Calculated properties

Crystal  Space group  Functional  Remark  Calculated band gap [eV]  measured
Cu3(SeO3)2Cl2  C2/m  r2SCAN+rVV10  -  1.0  -
Na2ZnTiO4  C2221  DD-r2SCANH with spin-orbit coupling  -  6.8  -
B2 RbCl  -  G0W0 with spin-orbit coupling  -  8.3  RbCl (rocksalt, Fm-3m): band gap = 8.2 eV (80 K, direct, Γ15(3/2)-Γ1 interband threshold, optical absorption)
LaPdZn4Si2  P4/mmm  r²SCAN  -  0.0  -
Cs3Li2Hf2Cl13  C2  HSE06  -  4.3  -
GaIrS3  Cmc21  HSE06  -  2.4  -
LuMg2TaO6  R3  HSE06  -  6.3  -
Rb2NiP2  Pmma  r²SCAN  -  0.6  -
Ca(HSO4)2·H2O  C2/c  evGW0  -  10.2  -
orthorhombic antiperovskite Ca3SiO  Pnma  GW (G0W0@r2SCAN)  -  0.8  band gap = 0.87 eV (powder, diffuse reflectance)
Heusler GdPd2Bi  -  PBE  -  0.0  -
NiMn2Se4  C2/m  r2SCAN+rVV10  -  0.0  -
Rb2SrHfO4  P2/c  HSE06  -  5.0  -
Rb2Co3F12  P-1  r2SCAN+U  -  1.4  -
KAsO3  Pbcn  HSE06  -  5.3  -
LiClO4·H2O  P1  GW (G0W0@r2SCAN)  -  10.2  -
TlMn3O6  C2/m  HSE06  -  1.8  -
Ti6N  C2/m  r²SCAN  -  0.0  -
MgGaAlO4  Imma  r²SCAN  -  4.2  -
Si(BO3)Cl  R-3  optB86b-vdW  -  6.0  -
RbICl2  R-3m  DD-r2SCANH with spin-orbit coupling  -  4.3  -
Na2Li5F7  P-1  r2SCAN+rVV10  -  7.2  -
LuRuO4  Pca21  HSE06  -  1.8  -
KPF6  R-3  r2SCAN0  -  11.7  -
LiHo(CN2)2  Pnma  r2SCAN+rVV10  4f levels left out  3.5  -
Pb2BiO2(AsO4)  Cmc21  HSE06  -  3.8  -
Rh2VGe  Fm-3m  r²SCAN  -  0.0  -
LiFeAlH6  P6322  HSE06  -  4.1  -
POI2Br  P-1  HSE06  -  3.1  -
HgBr  I4/mmm  r2SCAN+rVV10  -  2.2  -
NaAuO2  C2/m  HSE06  -  3.0  -
ScSiTe3  R-3  HSE06  -  1.2  -